Formula & Space group & Case & Theory & Remark & Result & measured \\
\hline
Ga$_2$TeSe & P$\bar{6}$m2 & - & PBEsol+D3 & doubtful: it includes the strain energy of another functional's geometry & E − E(P63mc ordering) 4.498 meV/atom & - \\
SrCa$_2$Te$_3$ & P$\bar{3}$m1 & - & WC & - & calculated band gap E$_g$ 1.43 eV & - \\
BeCdZnSe$_3$ & Imm2 & -2.4% strain applied along the [010] axis & HSE06 hybrid DFT & - & calculated band gap E$_g$ 2.32 eV & - \\
Ag$_4$SiGeS$_6$ & Cm & - & DFT-LDA & - & directionally averaged hole effective mass (harmonic mean) 0.897 mₑ & - \\
Cs$_2$PdCdBr$_6$ & I4/mmm & - & PET-MAD-S 1.6 (machine-learned potential) & - & average volume per atom 33.3 Å^3/atom & - \\
TiRuRhAl & F$\bar{4}$3m & - & MS0 & - & average volume per atom 13.8 Å^3/atom & - \\
C4H5IN2O & P-1 & -1.5% biaxial strain in the (010) plane & rVV10 & - & average volume per atom 11.5 Å^3/atom & unstrained C4H5IN2O (P-1): volume = 12.42 Å³/atom (296 K, diffraction) \\
PdNb2Se6 & - & sheet, on the lattice of PdNb2S6 & GGA-PBEsol & - & WF 5.04 eV & - \\